Computed values

monoclinic GdBi7In8S24 (space group No. 8) by HSEsol => computed bandgap energy 2.0 eV
BaSrSmGaS5 (space group Ima2) by HSE06 (remark: 4f levels left out) => computed bandgap energy 2.7 eV
Sr2Nb2O7 (space group Cmc21) by r2SCAN => computed bandgap energy 3.2 eV; vs experiment: band gap 3.9 eV (layered perovskite)
monoclinic Mg2Zn9GaSe12 (space group No. 6) by r2SCANh => computed bandgap energy 1.0 eV
monoclinic Y2HfS5 (space group No. 12) by HSE06 => computed bandgap energy 2.3 eV
rhombohedral La2AlRhO6 (space group No. 148) by HSE06 => computed bandgap energy 3.5 eV
orthorhombic SnF2 (space group No. 60) by DD-RSH-CAM with spin-orbit coupling => computed bandgap energy 5.3 eV
hexagonal TaMnGe (space group No. 189) by r2SCAN => computed bandgap energy 0.0 eV
Be(HCO3)2 (space group P4122) by HSE06 => computed bandgap energy 8.1 eV
monoclinic Ga3O4F (space group No. 12) by rev-vdW-DF2 => computed bandgap energy 2.3 eV
wurtzite GeSi (space group P63mc) by HSE06 => computed bandgap energy 1.0 eV; vs experiment: Si0.5Ge0.5 (alloy, amorphous): optical gap 1.43 eV (film, hydrogenated a-Si,Ge:H, about 50 at.% Ge, magnetron sputtered, Tauc plot)
monoclinic PrBr2Cl (space group No. 11) by HSE06 (remark: 4f levels left out) => computed bandgap energy 4.7 eV
triclinic Al6F19 (space group No. 1) by HSE06 => computed bandgap energy 6.7 eV
orthorhombic Na2SiO3 (space group No. 36) by HSE06 => computed bandgap energy 5.7 eV
rhombohedral HgZnO2 (space group No. 166) by HSE06 => computed bandgap energy 2.4 eV
Cs2B3ON3 (space group P321) by r2SCAN => computed bandgap energy 0.8 eV
tetragonal CdTe (space group No. 129) by HSE06 => computed bandgap energy 1.2 eV; vs experiment: CdTe (sphalerite, F-43m): band gap 1.5 eV (at Γ)
LiCuCdGeS4 (space group Pna21) by HSE06 => computed bandgap energy 2.1 eV
monoclinic InGeSiAs (space group No. 9) by HSE06 => computed bandgap energy 1.1 eV
monoclinic In2Mo5O10 (space group No. 12) by r2SCAN => computed bandgap energy 0.0 eV
orthorhombic Li4YMgN3 (space group No. 21) by HSE06 => computed bandgap energy 3.4 eV
trigonal Rb13Ag2P5 (space group No. 164) by HSE06 => computed bandgap energy 1.4 eV
tetragonal BaHfN2 (space group No. 129) by HSE06 => computed bandgap energy 2.3 eV; vs experiment: band gap 2.17 eV (polycrystal, optical absorption edge)
CsRb2Cu3V2O8 (space group R-3m) by r2SCAN => computed bandgap energy 2.2 eV
tetragonal Ca5Au2Sb (space group No. 140) by r2SCAN => computed bandgap energy 0.0 eV
tetragonal AlVSiO6 (space group No. 122) by HSE06 => computed bandgap energy 3.2 eV
monoclinic MgV10Cu7 (space group No. 12) by HSE06 => computed bandgap energy 0.0 eV
hexagonal WSi2N4 (space group No. 187) by HSE06 => computed bandgap energy 2.6 eV
orthorhombic Li6O2Te (space group No. 62) by HSE06 => computed bandgap energy 4.5 eV
monoclinic Os3As2S4 (space group No. 14) by HSE06 => computed bandgap energy 1.3 eV
InGaO3 (space group Pnma) by r2SCAN => computed bandgap energy 2.4 eV; vs experiment: InGaO3 (β-Ga2O3 type, C2/m): band gap 3.3 eV (approximate)
tetragonal K4Ag2Se (space group No. 122) by HSE06 => computed bandgap energy 1.5 eV